compound & symmetry & case & measured & theory & remark & result \\
\hline
ZnY$_{3}$N & #221 & - & - & HSEsol & - & bulk modulus 90 GPa \\
La$_{2}$InFeO$_{6}$ & #148 & cell parameters taken from La$_{2}$GaFeO$_{6}$ & - & optB88-vdW+SOC & - & magnetic moment 0.1 μB per atom \\
Ba$_{3}$NiO$_{4}$ & #167 & -2.4% [11-20] uniaxial strain & - & r²SCAN & - & mean transverse strain 0.818 % \\
WTiSe$_{3}$Te & #156 & - & - & PBEsol+DMFT & - & largest lasting moment of a d shell in the paramagnet 0.185 μB; largest instantaneous moment of a d shell 1.623 μB; mass enhancement of the quasiparticles 1.104 \\
In$_{4}$P$_{3}$As & #156 & +1.6% [0001] uniaxial strain & - & GFN1-xTB (tight binding) & - & energy relative to the unstrained cell 1.973 meV/atom; uniaxial stress, positive in tension 1.484 GPa \\
Ti$_{4}$Pt$_{4}$Ge$_{3}$Si & #38 & - & - & PET-OMAD-S (machine-learned potential) & - & formation energy -0.9 eV per atom \\
LuTaN$_{2}$O & #26 & - & - & r²SCAN & - & lowest optical phonon at the zone centre (negative if imaginary) 75.44 cm⁻¹; mean electronic relative permittivity 7.715; long-wavelength refractive index (mean over directions) 2.778 \\
cobalt distannide & #140 & uniaxial [110] strain of +3%, laterally clamped & - & HSE & - & density of states within about 0.2 eV of the Fermi level 0.322 states/eV per atom; energy relative to the unstrained cell 10.63 meV/atom; uniaxial stress, positive in tension 5.953 GPa \\
TiNbAl$_{6}$ & #123 & - & - & vdW-DF3-opt1 & - & formation energy -0.4 eV per atom \\
copper(I) aluminate & #166 & - & density = 5.104 g/cm³ (rhombohedral, X-ray), a = 2.864, c = 16.95 Å (rhombohedral) & r²SCAN & - & density 5.513 g/cm³; mean distance to the nearest neighbour 2.014 Å; lattice constant a 2.803 Å; lattice constant c 16.27 Å; mean distance from Cu to its 6 nearest neighbours 2.360 Å \\
Zr$_{3}$Bi & #194 & - & Zr3Bi (A15, Pm-3n): band gap = 0 eV (a metal, no gap) & MS1 & - & calculated band gap 0.0 eV \\
Mg$_{2}$CoZn$_{2}$In & #12 & - & - & HSE & without LO-TO splitting & highest zone-center phonon 282 cm⁻¹ \\
RbK2ScCl6 & R-3, rhombohedral & +1.5% [11-20] uniaxial strain & - & DFT-LDA & - & volume 29 Å³ per atom \\
Sr$_{2}$ZnO$_{2}$ClBr & #107 & - & - & HSE & - & calculated smallest direct gap 4.886 eV; hole mass (harmonic mean over directions) 0.691 m_e \\
copper scandium oxide & #12 & - & - & r²SCAN & - & mean lattice thermal conductivity at 300 K 29.19 W/(m K); mean lattice thermal conductivity at 300 K with a single isotope of each element 29.80 W/(m K) \\
wakefieldite (yttrium orthovanadate) & - & - & thermal conductivity = 9.5 W/(m K) (single crystal, along c, undoped, approximate literature average), thermal conductivity = 8.9 W/(m K) (in the basal plane, 295 K, quasi-one-dimensional flash method), thermal conductivity = 12.1 W/(m K) (along c, 295 K, quasi-one-dimensional flash method) & GGA-PBEsol & - & mean lattice thermal conductivity at 300 K 8.578 W/(m K); lattice thermal conductivity across the c axis at 300 K 7.550 W/(m K); lattice thermal conductivity along the c axis at 300 K 10.63 W/(m K); mean lattice thermal conductivity at 300 K with a single isotope of each element 8.586 W/(m K) \\